First-principles data

vdW-DF-C09 run on ordered Ta0.5Nb0.5P (P3m1) finished: enthalpy of formation = -0.12 eV per atom
PBEsol run on ordered Ge0.125Si0.875 (R3), +1.6% (0001) biaxial strain finished: cell length a = 9.545 Å, c-axis lattice parameter = 5.689 Å, calculated density = 2.988 g/cm³, mean nearest-neighbor separation = 2.358 Å, shortest Si–neighbor distance in the first coordination shell = 2.342 Å, maximum distance from Si to its first-shell neighbors = 2.448 Å
PET-OMAD-S (machine-learned potential) run on Hg7SeSTe5 (Cm), +1.5% (001) biaxial strain finished: volume per atom = 32.8 Å³ per atom
GFN1-xTB (tight binding) run on ordered Sn0.1Si0.9 (Imm2) finished: volume per atom = 22.7 Å³ per atom
PBEsol run on MoAg (Cmmm), uniaxial strain ε = -1.2% along [100] finished: volume per atom = 15.8 Å³ per atom
BLYP run on Ni4AuCuSn2 (R-3m), -3.6% (10-10) biaxial strain finished: electronic density of states near the Fermi level (within about 0.2 eV) = 0.668 states/eV per atom, E_strain = 8.352 meV atom⁻¹, average in-plane stress (tensile positive) = -2.798 GPa
PBE+D3(BJ) run on ordered ZrS0.75SeTe0.25 (Cm), in the unit cell of Mo4S3Se4Te finished: electronic density of states near the Fermi level (within about 0.4 eV) = 0.633 states/eV per atom
r2SCAN run on zirconium disilicide (I4/mmm) finished: calculated density = 4.980 g/cm³, mean nearest-neighbor separation = 2.656 Å, cell length a = 3.269 Å, c-axis lattice parameter = 9.198 Å, minimum Zr–neighbor distance d_min = 2.849 Å [observed: ZrSi2 (C49 orthorhombic, Cmcm): density = 4.73 g/cm³]
PET-OMat-S (machine-learned potential) run on germanium(II) selenide, 2D slab, +2% in-plane biaxial strain (remark: doubtful: it relaxed to a cell whose proportions differ from the given one's by over 8%; without LO-TO splitting) finished: maximum zone-center phonon frequency (no LO-TO splitting) = 236 cm⁻¹
PBE run on strontium zinc niobate (P-3m1) finished: enthalpy of formation = -2.71 eV per atom
PBE run on RbAgIn2Br8 (P-1), at 4 GPa finished: calculated bandgap energy = 0.97 eV
r2SCAN run on ordered Ta0.5Nb0.5N (C2/m), at 3 GPa finished: maximum distance from Ta to its first-shell neighbors = 2.244 Å, relative volume variation = -0.933 %
RPBE run on SnGe3O8 (C2/m), -0.5% uniaxial strain along [001] finished: conduction-band effective mass = 0.24 m_e
PBEsol run on HfMoN2 (P-3m1) finished: volume per atom = 10.7 Å³ per atom
PBE+D3(BJ) run on TaWMo2Se8 (P3m1), +2% biaxial strain in the (0001) plane finished: ε_⊥ (normal to the (0001) plane) = -0.698 %
PW91 run on Ta2O5 (Pmm2), +1.2% biaxial strain in the (001) plane finished: conduction-band effective mass = 0.55 m_e
AM05 run on Ac3Ge (P6_3/mmc) finished: calculated bandgap energy = 0.00 eV
PBEsol run on ordered InP0.5As0.5 (Pmm2) finished: cell length a = 4.234 Å, lattice parameter b = 4.234 Å, c-axis lattice parameter = 17.92 Å, calculated density = 5.202 g/cm³, mean nearest-neighbor separation = 2.581 Å, shortest P–neighbor distance in the first coordination shell = 2.561 Å
HSE06 run on GeSi7C8 (R3m), +1.6% biaxial strain in the (0001) plane finished: calculated bandgap energy = 2.32 eV
PBE run on Ca5Fe2Ge2 (Pbam) finished: magnetic moment = 0.52 μB per atom
r2SCAN run on germanium antimonide (Fm-3m), +1% (001) biaxial strain finished: average v_F = 14.73 10⁵ m/s, E_strain = 2.686 meV atom⁻¹, average in-plane stress (tensile positive) = 1.784 GPa
MACE-MPA-0 (machine-learned potential) run on CaHfO2 (R3m) finished: bulk modulus K = 71 GPa
PBEsol run on CdBiS2Cl (Pnma) finished: conduction-band effective mass = 0.41 m_e
PBE0@PBE run on ordered Sn0.5Ge0.5O2 (P321) finished: calculated bandgap energy = 4.76 eV
AM05 run on chromium(III) nitride (P6_3mc), in the unit cell of MoN (remark: doubtful) finished: electronic density of states near the Fermi level (within about 0.4 eV) = 0.771 states/eV per atom
PET-OMat-S (machine-learned potential) run on cubic germanium(II) telluride (Fm-3m) finished: volume per atom = 27.0 Å³ per atom [observed: volume = 27.27 Å³/atom (diffraction)]
PBEsol run on Lu2CuGa8 (P4/mmm) finished: electronic density of states near the Fermi level (within about 0.4 eV) = 0.373 states/eV per atom
MACE-MPA-0 (machine-learned potential) run on RuCo2NiSi8 (R3m) finished: bulk modulus K = 172 GPa
PBE+D3(BJ) run on disodium telluride (Fm-3m), uniaxial strain ε = +1.6% along [111] finished: volume per atom = 31.3 Å³ per atom [observed: unstrained Na2Te (Fm-3m): volume = 32.42 Å³/atom (diffraction)]
LDA run on Ge2BiGaS5 (P3m1), at 1.5 GPa finished: volume per atom = 19.3 Å³ per atom
PBEsol run on Fe6GaBi (P-6m2), ferromagnetic finished: electronic density of states near the Fermi level (within about 0.2 eV) = 0.685 states/eV per atom, electron spin polarization in an energy window around E_F = -3.89 %, maximum local spin moment = 2.261 μ_B
vdW-DF-cx run on Ga2AlSbAs2 (Cm) finished: conduction-band effective mass = 0.04 m_e